DFT results

compound; symmetry; functional; result; measured
Ni3NaO4; Immm; r²SCAN+U; E_f -1.27 eV atom⁻¹; -
K2PbO3; Pnma; r2SCAN meta-GGA; V/N 18.4 Å3/atom; K2PbO3 (P63/mcm): volume 15.87 Å³/atom (diffraction)
LiV2O4; Pmma; PET-OMat, harmonic (on a structure that the potential relaxed and DFT didn't); "lowest zone-center optical phonon frequency (MLIP, imaginary shown as negative) -61 cm^-1; ML-potential frequency of the top Gamma-point phonon excluding the LO shift 645 cm^-1; lowest cell-doubling zone-boundary phonon frequency (MLIP, imaginary modes shown as negative) -63 cm^-1; largest imaginary phonon frequency from a machine-learning potential (given as negative, 0 if none) -63 cm^-1; highest phonon frequency from a machine-learned interatomic potential 652 cm^-1"; -
Mg3Pt5O12; Immm; r2SCAN meta-GGA; magnetic moment 0.00 μ_B/atom; -
Ru2SrBaO6; P6_3/mmc; r2SCAN meta-GGA; theoretical VBM–CBM gap 0.00 eV; -
α-lithium boron nitride; -; r2SCAN meta-GGA; magnetic moment 0.00 μ_B/atom; -
M-yttrium tantalate; C2/c; r²SCANh; E_f -3.58 eV atom⁻¹; formation enthalpy -2067 kJ/mol (powder, 298 K, oxide melt solution calorimetry)
RbZnAlF6; Imma; r2SCAN meta-GGA; magnetic moment 0.00 μ_B/atom; -
Sr3BaSb2O; I4mm; r2SCAN meta-GGA; E_f -1.84 eV atom⁻¹; -
BaSeF; Cmce; r²SCAN+rVV10; magnetic moment 0.00 μ_B/atom; -
RbAsF6; Fm-3m; PBE0; "theoretical smallest direct gap 9.23 eV; crystallographic density D_x 2.39 g/cc; energy above the lowest-energy combination of other phases 7 meV/atom"; -
BaLi2P2O7; Cmm2; r2SCAN meta-GGA; E_f -2.67 eV atom⁻¹; -